First-principles data

With r2SCAN, we obtain for Ca2CdAuZn4 (space group Pm) a mean density of states in a window of roughly ±0.2 eV centred on E<sub>F</sub> of 0.484 states/eV per atom.

Calculations on orthorhombic SnIn<sub>2</sub>GeP<sub>4</sub> (space group Fmm2, no. 42) (-3% (001) biaxial strain) with mBEEF yield a mean density of states in a window of roughly ±0.2 eV centred on E<sub>F</sub> of 0.126 states/eV per atom.

Calculations on tetragonal SbSO (space group I4/mmm, no. 139) (constrained to the SbSeO lattice) with LAK yield a calculated E<sub>g</sub> (direct) of 0.859 eV.

In experiments on Hg2GeSe4 (I-4), the optical gap is 1.17 eV (at an unstated temperature, by diffuse reflectance). With SCAN0, we obtain for Hg2GeSe4 (space group I-42m) a calculated VBM–CBM gap of 2.07 eV.